Simulation summary

In experiments on HgTe (F-43m), the volume is 33.50 Å³/atom (diffraction). DFT (PBEsol) gives tetragonal mercury telluride (HgTe) (P4_2/mnm, No. 136) an atomic volume of 36.5 Å³/atom.

In experiments on unstrained CuO (C2/c), the volume is 10.13 Å³/atom (diffraction). DFT (PBEsol) gives cubic cupric oxide (CuO) (F-43m, No. 216) (+1.2% uniaxial deformation along [110]) an atomic volume of 11.0 Å³/atom.

HSE06 hybrid DFT predicts that trigonal TlCdRhI6 (P312, No. 149) has an atomic volume of 40.3 Å³/atom.

PBEsol+D3(BJ) gives rhombohedral NaAgN2O6 (R-3, No. 148) an atomic volume of 12.1 Å³/atom.

PET-MAD-S 1.6 (machine-learned potential) gives rhombohedral CsK2BiF6 (R3, No. 146) (under 6 GPa) an atomic volume of 17.9 Å³/atom.

HISS predicts that monoclinic Sc2PdPtZn (Cm, No. 8) has an atomic volume of 18.1 Å³/atom.

DFT (PBEsol) gives rhombohedral Mg2AgHg3 (R-3m, No. 166) an atomic volume of 21.3 Å³/atom.

SevenNet-0 (machine-learned potential) predicts that orthorhombic TiTa2C3 (Immm, No. 71) has an atomic volume of 10.9 Å³/atom.

PET-OMat-S (machine-learned potential) predicts that tetragonal La2PdGa (P4/mmm, No. 123) has an atomic volume of 26.0 Å³/atom.

optB86b-vdW gives HfAuAgZn (F-43m) an atomic volume of 17.3 Å³/atom.

r2SCAN+D3(BJ) gives rhombohedral hafnium diselenide (HfSe2) (R-3m, No. 166) (under biaxial strain of -3% in the (0001) plane) an atomic volume of 24.5 Å³/atom.

r2SCAN meta-GGA predicts that orthorhombic Ag2HgSnSe2Te2 (Fmm2, No. 42) has an atomic volume of 31.0 Å³/atom.

r2SCAN+D3(BJ)+SOC predicts that RuMo5Al2 (P-4m2) has an atomic volume of 14.7 Å³/atom.

HSE12s predicts that tetragonal Pt4Zn6LiAu (I4/mmm, No. 139) has an atomic volume of 14.5 Å³/atom.

r2SCAN meta-GGA predicts that tetragonal MoCu4 (I4/mmm, No. 139) has an atomic volume of 12.3 Å³/atom.

HSE12s gives SnGe (P3m1) an atomic volume of 28.9 Å³/atom.